DFT results

[DFT-PBEsol] Y-Ga compound YGa2 in P6/mmm (remark: doubtful): average nearest-neighbour interatomic distance = 2.649 angstrom, lattice constant c = 4.042 angstrom, average of the 3 shortest interatomic distances from the Ga site = 2.403 angstrom; vs measured: a = 4.2, c = 4.1 Å
[DFT-PBEsol] ScGaAl2N4 (scandium gallium aluminum nitride) in P4mm, [001] axis strained by +2%, remaining dimensions unchanged: average nearest-neighbour interatomic distance = 2.040 angstrom, shortest center-to-vertex distance in the Sc coordination polyhedron = 2.123 angstrom, distance from scandium to the furthest atom in its first coordination sphere = 2.283 angstrom